PtCuGa4 [P4/mmm] by r2SCAN meta-GGA → bulk modulus B 108 GPa
Mg2VO3 [I4/mmm] by r2SCAN+U → bulk modulus B 174 GPa
HfCu2 [I4/mmm] by r2SCAN meta-GGA → bulk modulus B 149 GPa
NiCu3 [Pm-3m] by r2SCAN meta-GGA → bulk modulus B 179 GPa
ZnCoTe3O8 [C2] by r2SCAN+U → bulk modulus B 52 GPa
defect chalcopyrite cobalt thiogallate by r2SCAN meta-GGA → bulk modulus B 51 GPa
LaPtGe [I4_1md] by r2SCAN meta-GGA → bulk modulus B 109 GPa; vs lab value: bulk modulus 144 GPa (tetragonal, non-centrosymmetric ordered alpha-ThSi2 type, 300 K, high-pressure synchrotron powder XRD)
YMn6Ge6 [P6/mmm] by r2SCAN meta-GGA → bulk modulus B 132 GPa
PtAu7 [Fm-3m] by r2SCAN meta-GGA → bulk modulus B 168 GPa
MgZn2As2 [P-3m1] by r2SCAN+rVV10 → bulk modulus B 72 GPa
TaBSe [R-3m] by r2SCAN+rVV10 → bulk modulus B 79 GPa
Ta4C2N [R-3m] by r2SCAN meta-GGA → bulk modulus B 295 GPa
AgZnInTe3 [Cc] by r2SCAN+rVV10 → bulk modulus B 47 GPa
Ta3Ni2Si [Fd-3m] by r2SCAN meta-GGA → bulk modulus B 220 GPa
K2NdAs5O15 [Cc] by r2SCAN meta-GGA → bulk modulus B 32 GPa
Fe2BiO [I4_1/amd] by r2SCAN meta-GGA → bulk modulus B 85 GPa
Cu2MgGeSe4 [I-42m] by r2SCAN+rVV10 → bulk modulus B 66 GPa
rock-salt zinc oxide [Fm-3m] by r2SCAN meta-GGA → bulk modulus B 193 GPa; vs lab value: bulk modulus 191 GPa (powder, 300 K, X-ray P-V-T Birch-Murnaghan fit)
MgNbN2 [R-3m] by r2SCAN meta-GGA → bulk modulus B 227 GPa
MnFeSn [P-3m1] by r2SCAN meta-GGA → bulk modulus B 100 GPa
Zr6Mn7 [C2/m] by r2SCAN+rVV10 → bulk modulus B 88 GPa
CaIr2GaSi [I4mm] by r2SCAN meta-GGA → bulk modulus B 133 GPa
K4MgMo3O12 [P-1] by r2SCAN meta-GGA → bulk modulus B 27 GPa
D8m pentamolybdenum trisilicide by r2SCAN meta-GGA → bulk modulus B 256 GPa; vs lab value: bulk modulus 242 GPa (single crystal, average of single-crystal elastic constants)